First-principles data

Task: estimate the DFT-PBE result for GeHfO6Zn2 (space group R-3) (in the Zn2HfSnO6 lattice).
Answer: mean NN distance 2.008 Å and average nearest-neighbor distance at the 6-coordinate Ge site 1.981 Å

Q: What does GW (G₀W₀@PBE) give for Cl3CsPb (space group R3m) (-0.5% equibiaxial strain in (0001))?
A: The theoretical bandgap is 3.2 eV.

Q: What does HSE06@PBE give for Na2O (space group Fm-3m)?
A: The theoretical bandgap is 3.5 eV.

Q: What does DFT-r2SCAN give for AuRb (space group Pm-3m)?
A: The Hill-averaged shear modulus G_H is 9.16 GPa, the E_Hill is 23.06 GPa, the C11 is 25.45 GPa, the C12 is 11.26 GPa and the C44 is 10.86 GPa.

Q: What does DFT (LDA) give for a 2D sheet of NbSe2 (+0.75% equibiaxial in-plane strain)?
A: The electronic density of states near the Fermi level (within about 0.2 eV) is 0.876 states/eV per atom, the energy relative to the unstrained structure is 1.365 meV per atom and the avg. in-plane σ_2D (tension > 0) is 0.978 N/m.

Q: What does DFT-PBE give for Cd3HgO4 (space group Pm-3m)?
A: The V/N is 14 Å³ per atom.

Task: estimate the DFT-PBEsol result for As3BiNi4 (space group Pmm2) (-1.5% uniaxial strain parallel to [100]).
Answer: electronic density of states near the Fermi level (within about 0.2 eV) 0.624 states/eV per atom

Task: estimate the DFT-PBE result for Al3GaIn2P6 (space group P-4m2) (-1% equibiaxial strain in (110)) (remark: doubtful).
Answer: average electron effective mass 0.35 mₑ

Task: estimate the DFT-PBEsol result for Zn (space group Fm-3m).
Answer: electronic density of states near the Fermi level (within about 0.2 eV) 0.318 states/eV per atom, C11 131.0 GPa, C12 65.33 GPa and C44 -3.09 GPa

Task: estimate the EAM (force field) result for Fe4Ni (space group Fmmm).
Answer: V/N 12 Å³ per atom

Task: estimate the PBEsol+D3 result for hexagonal InN (remark: doubtful).
Answer: C44 45.79 GPa, isotropic Poisson ratio (VRH) 0.337, H_V (empirical estimate) 7.820 GPa, polycrystalline P-wave velocity 5.476 km s⁻¹, transverse wave speed c_T in a polycrystalline solid 2.714 km s⁻¹ and Θ_D (elastic) 366.0 K
Measurements on InN (P63mc) find a Vickers hardness of 11.2 GPa and a Debye temperature of 674 K (300 K). Measurements on InN (P63mc) find a C44 of 55 GPa (film, grazing-incidence inelastic x-ray scattering).

Q: What does DFT-PBEsol give for Ce2O6Zr (space group Immm)?
A: The theoretical bandgap is 2.0 eV.

Q: What does DFT (LDA) give for AlBi2O6Ti (space group I4/m)?
A: The V/N is 11 Å³ per atom.

Q: What does DFT-PBE give for AgNaO (space group I4/mmm) (-1% uniaxial strain parallel to [001])?
A: The energy relative to the unstrained structure is 0.425 meV per atom and the uniaxial tensile stress (negative in compression) is -0.645 GPa.

Task: estimate the DFT (LDA) result for SbSe5Ta (space group I4mm) (remark: doubtful: it includes the strain energy of another functional's geometry).
Answer: formation energy from the elements 0.1 eV/atom

Q: What does DFT (LDA) give for In (space group P63/mmc) (initial space group P63/mmc)?
A: The incompressibility is 50 GPa.
In experiments on In (I4/mmm), the bulk modulus is 41.1 GPa (300 K).

Task: estimate the DFT-PBEsol result for AgRb5Te3 (space group P-62m) (at 1 GPa).
Answer: theoretical E_g (direct) 1.179 eV

Q: What does PBE+D3(BJ) give for Mo3S8W (space group P-6m2) (+0.5% equibiaxial strain in (0001))?
A: The lattice parameter along the a axis is 3.165 Å, the lattice parameter c is 24.13 Å, the calculated density is 5.776 g/cc, the mean NN distance is 2.404 Å, the shortest W–neighbor distance in the first coordination shell is 2.410 Å and the maximum first-shell bond length around tungsten is 2.410 Å.

Task: estimate the DFT-PBE result for HT-CoLiO2 (+2% equibiaxial strain in (0001)).
Answer: ε_⊥ (normal to the (0001) plane) -1.172 %

Task: estimate the AM05 result for CoIrTa (space group Imma) (remark: doubtful: it includes the strain energy of another functional's geometry).
Answer: formation energy from the elements -0.3 eV/atom

Task: estimate the WC result for hexagonal FeGe (ISPIN = 1) (remark: doubtful: it includes the strain energy of another functional's geometry).
Answer: ΔE relative to the FM-initialized calculation 187.7 meV per Fe atom

Task: estimate the DFT-PBE result for BaO6PbRu2 (space group I-42m).
Answer: electronic density of states near the Fermi level (within about 0.2 eV) 0.434 states/eV per atom, electron spin polarization in an energy window around E_F -24.14 % and maximum site-projected spin moment 1.290 Bohr magnetons

Q: What does PET-MAD-S 1.6 (machine-learned potential) give for MoP (space group P-6m2) (+1.6% uniaxial strain parallel to [11-20])?
A: The V/N is 15 Å³ per atom.
When unstrained MoP (P-6m2) is measured, the volume is 14.35 Å³/atom (diffraction).

Task: estimate the rev-vdW-DF2 result for GeTe3Zn2 (space group P3m1).
Answer: calculated density 5.118 g/cc, mean NN distance 2.691 Å, lattice parameter along the a axis 4.329 Å, lattice parameter c 11.72 Å and mean distance between the Te site and its first-shell neighbors 2.715 Å

Task: estimate the DFT-PBEsol result for rhombohedral LiNbO3 (space group R3c).
Answer: incompressibility 116 GPa
When LiNbO3 (R3c) is measured, the bulk modulus is 114.9 GPa (trigonal, single crystal, 293 K, Hill average of single-crystal constants, adiabatic, resonance).

Q: What does PBE+D3(BJ) give for S3SeW2 (space group P3m1)?
A: The theoretical E_g (direct) is 1.449 eV.

Q: What does DFT-PBE give for LaO6RuSr2 (space group R-3) (-3% equibiaxial strain in (11-20)) (remark: doubtful)?
A: The harmonic mean of the directional hole effective masses is 3.236 mₑ.

Task: estimate the GFN1-xTB (tight binding) result for C8GeSi7 (space group R3m) (-1% uniaxial strain parallel to [0001]).
Answer: average electron effective mass 0.61 mₑ

Task: estimate the PET-OMat-S (machine-learned potential) result for YGaN2 (space group I41/amd).
Answer: softest optical mode frequency at q = 0 (negative if unstable) -240.4 cm-1

Q: What does bond-order (force field) give for CdTe2Zn (space group R3m) (-2.4% equibiaxial strain in (0001))?
A: The V/N is 30 Å³ per atom.

Task: estimate the DFT-PBEsol result for N2PbTi (space group P4/nmm) (-3.6% equibiaxial strain in (100)).
Answer: energy relative to the unstrained structure 23.79 meV per atom and average of the two in-plane principal stresses (tension taken as positive) -8.294 GPa

Task: estimate the DFT-PBEsol result for Cr3V2N5 (space group R-3m) (at 15 GPa).
Answer: V/N 8 Å³ per atom